Calculated properties

At the PBEsol level, SrInGeH (P3m1) shows a volume of 21.0 Å³/atom. At the PBEsol level, the Hf-Ta-Nb compound HfTaNb (I4mm) shows a bulk modulus of 150 GPa. At the HSE06 level, CaRuO4 (calcium ruthenium oxide) (I4_1/a) (+0.5% biaxial strain in the (001) plane) shows a strain normal to the (001) plane of -0.412 %. At the TM level, Cu2GeS3 (Imm2) (-2.25% uniaxial strain along [010], other dimensions held) shows a computed band gap of 0.00 eV. In the lab, unstrained Cu2GeS3 (Cc) shows a band gap of 1.59 eV (exciton photoluminescence). At the HSE06 level, Rb2ZnGeTe4 (I-42m) (remark: without LO-TO splitting) shows a highest zone-center phonon frequency of 240 cm-1. According to LDA, CaZnGe (calcium zinc germanide) (Cmcm) has a density of states within about 0.4 eV of the Fermi level of 0.209 states/eV per atom. At the HSE06 level, InFeB2O6 (R-3) (-2% uniaxial strain along [11-20]) (remark: not the ground state) shows a lowest optical phonon at the zone centre (negative if imaginary) of 177.5 cm⁻¹. According to WC, BaTl2S2Se2 (Cccm) has a computed band gap of 1.18 eV. According to LAK, La3YO6 (P3m1) has a computed smallest direct gap of 4.522 eV. At the SCAN+rVV10 level, GaAl5P5As (Cm) (-2% biaxial strain in the (001) plane) shows a computed smallest direct gap of 1.823 eV. At the LDA level, Mn2C (manganese carbide) (Pnnm) shows a net magnetic moment of 1.45 μB/atom. According to optB88-vdW, BaRh3B2 (barium rhodium boride) (P6/mmm) has a volume of 14.3 Å³/atom. According to mBEEF, the Mg-Nb-Ti compound Mg2Nb2Ti (I4/mmm) (on the lattice of Mg2Hf2Ti) has a density of states within about 0.2 eV of the Fermi level of 1.324 states/eV per atom. At the SevenNet-0 (machine-learned potential) level, NaBaTa2O6 (sodium barium tantalum oxide) (P4/mmm) shows a volume of 13.4 Å³/atom. According to MACE-MPA-0 (machine-learned potential), YPdAgGe2 (I-4m2) (remark: without LO-TO splitting) has a highest zone-center phonon frequency of 246 cm-1. At the PBEsol level, NbIrPb (F-43m) shows a lowest optical phonon at the zone centre (negative if imaginary) of 158.2 cm⁻¹ and a birefringence (extraordinary less ordinary index) of 0.000.